Simulation summary

## In3Ga3Sb2As3P (Cm)
r2SCAN meta-GGA results
volume per atom: 27 Å³ per atom

## rhombohedral Sc₄Ir₃ (R3̄m, #166)
HSE06 hybrid DFT results
calculated VBM–CBM gap: 0.0 eV

## orthorhombic SrEuIr₄Ge₄ (Cmmm, #65)
DFT-LDA results
electronic density of states near the Fermi level (within about 0.2 eV): 0.644 states/eV per atom
spin polarisation of the electronic states near the Fermi level: 56.89 %
largest on-site spin moment: 6.631 μ_B

## tetragonal CoPd₃ (P4/mmm, #123), +2% biaxial strain in the (001) plane, other dimensions held
MEAM (force field) results
E_strain: 16.41 meV per atom
average in-plane stress (σ_xx + σ_yy)/2 (tensile > 0): 8.979 GPa

## orthorhombic Ga₅BP₆ (Pmm2, #25)
r2SCAN meta-GGA results
remark: without LO-TO splitting
maximum zone-center phonon frequency (no LO-TO splitting): 663 cm^-1

## orthorhombic SrPtAs (Fdd2, #43)
r2SCAN meta-GGA results
electronic density of states near the Fermi level (within about 0.4 eV): 0.393 states/eV per atom

## tetragonal HfPdNi₂Ge₂ (P4mm, #99)
DFT-LDA results
heat of formation: -0.5 eV per atom

## monoclinic ordered SrTa₀.₅Nb₀.₅F₇ (Pm, #6), +1.5% biaxial strain in the (001) plane, other dimensions held
r2SCANh results
calculated minimum vertical band gap: 6.540 eV

## orthorhombic Zr₂Ta₂CoIrSi₄ (C222, #21)
HSE12s results
magnetic moment per atom: 0.3 μB/atom

## PtNiCuRu (Pmmm)
DFT-LDA results
volume per atom: 12 Å³ per atom

## trigonal Ca₂LuS₃ (P3̄m1, #164)
r2SCAN meta-GGA results
electronic density of states near the Fermi level (within about 0.2 eV): 0.208 states/eV per atom
G_Hill: 52.08 GPa
polycrystalline Young's modulus (Hill): 126.9 GPa
C11: 141.2 GPa
C12: 35.45 GPa
C13: 47.94 GPa

## rhombohedral V₂IrC (R3̄m, #166)
HSE06 hybrid DFT results
remark: doubtful: it includes the strain energy of another functional's geometry
heat of formation: -0.6 eV per atom

## orthorhombic CsZnAgSe₂ (Cmme, #67)
HSE06 hybrid DFT results
calculated VBM–CBM gap: 2.8 eV

## tetragonal AlBN₂ (P4̄m2, #115)
DFT-LDA results
average electron effective mass: 0.42 m₀

## orthorhombic Cu₂SiO₃ (Cmc2₁, #36)
r2SCAN+D3(BJ) results
volume per atom: 12 Å³ per atom

## rhombohedral BaSr₂In₄O₉ (R32, #155)
GGA-PBEsol results
volume per atom: 15 Å³ per atom

## Pb2SeTe (R-3m)
HSEsol results
calculated VBM–CBM gap: 0.8 eV
lab value: PbSe0.5Te0.5 (alloy, Fm-3m): band gap = 0.3 eV (300 K, optical gap)

## triclinic ordered In₀.₅Al₀.₂₅Ga₀.₂₅Se (P1, #1)
SevenNet-l3i5 (machine-learned potential) results
volume per atom: 28 Å³ per atom

## tetragonal ZrPtAg (I4mm, #107)
RPA@PBEsol results
remark: doubtful: it includes the strain energy of another functional's geometry
heat of formation: -0.7 eV per atom

## Mn3Pt2 (P4/mmm), +2% uniaxial strain along [100], other dimensions held
PET-OMat-S (machine-learned potential) results
remark: not the ground state; without LO-TO splitting
maximum zone-center phonon frequency (no LO-TO splitting): 250 cm^-1

## rhombohedral MgZnTiSnO₆ (R3, #146)
r2SCAN+D3(BJ) results
calculated VBM–CBM gap: 3.3 eV

## trigonal CsCu₃SSe (P3m1, #156)
PET-OMAD-S (machine-learned potential) results
remark: without LO-TO splitting
maximum zone-center phonon frequency (no LO-TO splitting): 407 cm^-1

## tetragonal SrCdZnSi₂ (I4̄m2, #119)
GGA-PBEsol results
heat of formation: -0.3 eV per atom

## tetragonal LiHg₂BSe₄ (I4̄, #82), -3% biaxial strain in the (001) plane
PET-MAD-S 1.6 (machine-learned potential) results
remark: without LO-TO splitting
maximum zone-center phonon frequency (no LO-TO splitting): 567 cm^-1